Zr3C2 in R-3m | r2SCAN | formation energy -0.85 eV per atom
Bi2RuO6 in P42/mnm | r2SCAN | formation energy -1.10 eV per atom
Cu8Sn3TaS12 in P1 | B3LYP | density 4.62 g/cm³ | energy above competing phases 69 meV/atom
LaY2Ga4 in Immm | r2SCAN | density 5.90 g/cm³ | energy above competing phases 7 meV/atom | cohesive energy 4.14 eV/atom | states at Fermi level 0.54 per eV per atom
vulcanite CuTe in Pmmn | rev-vdW-DF2 | calculated band gap 0.00 eV
(10-12)-oriented LaSc2N3 surface in P-3m1 | r2SCAN | ionization potential 3.22 eV
BePbP2 in I-42d | r2SCAN+rVV10 | formation energy -0.09 eV per atom
KAg3Mn(CN)6 in P312 | r2SCAN | volume 19.1 Å³ per atom [experimental value: volume 19.88 Å³/atom (293 K, diffraction)]
(0 2 1)-oriented α-PbO2-type zinc fluoride surface | r2SCAN+rVV10 | surface energy 0.81 J/m²
In2V2O7 in Fd-3m | r2SCAN+U | formation energy -2.16 eV per atom
Sr2Eu2In2N in I41/amd | r2SCAN+rVV10 | volume 27.9 Å³ per atom
CsSnSbTe3 in P21/m, neutral missing Te atom (v_Te) | r2SCAN+rVV10 | change of the net moment by a vacancy 0.00 μB
(0 0 1)-oriented ditellurium pentoxide surface in P21 | r2SCAN+rVV10 | semilocal electron affinity 4.99 eV | semilocal ionisation energy 7.62 eV
Nb5Sb4 in I4/m | r2SCAN | volume 21.5 Å³ per atom [experimental value: volume 21.02 Å³/atom (diffraction)]
(1 3 0)-oriented CaCr4C4 surface in I4/m | r2SCAN+rVV10 | work function 3.65 eV
Pb7CuSn8Te16 in P1 | HSEsol | formation energy -0.32 eV per atom